{"formula": "Al2Te3", "sg": "P3m1", "xc": "rev-vdW-DF2", "cell volume per atom [Å³ per atom]": 29.9}
{"formula": "rhombohedral tetraaluminium tricarbide", "sg": "#166", "case": "(11-20) plane strained biaxially by +1.5%", "xc": "DFT-PBEsol", "cell volume per atom [Å³ per atom]": 11.7, "lab value": "unstrained Al4C3 (R-3m): volume = 11.42 Å³/atom (diffraction)"}
{"formula": "SrPtAl3", "sg": "#107", "xc": "BLYP", "cell volume per atom [Å³ per atom]": 22.3}
{"formula": "HfNbTiN3", "sg": "#149", "xc": "HISS", "cell volume per atom [Å³ per atom]": 10.8}
{"formula": "Sc4PTe4", "sg": "C2/m", "xc": "PET-MAD-S 1.6 (machine-learned potential)", "cell volume per atom [Å³ per atom]": 26.1}
{"formula": "HfNi4Ga", "sg": "#65", "xc": "BEEF-vdW", "cell volume per atom [Å³ per atom]": 13.4}
{"formula": "Zr2RuCo3", "sg": "#166", "xc": "DFT-PBEsol", "cell volume per atom [Å³ per atom]": 13.9}
{"formula": "AgHBrI", "sg": "#6", "xc": "DFT-r2SCAN", "cell volume per atom [Å³ per atom]": 29.3}
{"formula": "SbAlSe3", "sg": "#160", "xc": "r2SCAN+rVV10", "cell volume per atom [Å³ per atom]": 24.1}
{"formula": "carbon dioxide", "sg": "#166", "case": "external pressure of 6 GPa", "xc": "r2SCAN+D3(BJ)", "cell volume per atom [Å³ per atom]": 10.8, "lab value": "CO2 (Pa-3) at ambient pressure: volume = 14.82 Å³/atom (150 K, diffraction)"}
{"formula": "Ir7Ga", "sg": "#225", "xc": "DFT-r2SCAN", "cell volume per atom [Å³ per atom]": 14.2}
{"formula": "Ti6O", "sg": "P-31m", "case": "+1% biaxial strain in the (11-20) plane", "xc": "DFT-HSE06", "cell volume per atom [Å³ per atom]": 15.2, "lab value": "unstrained Ti6O (P-31m): volume = 15.43 Å³/atom (diffraction)"}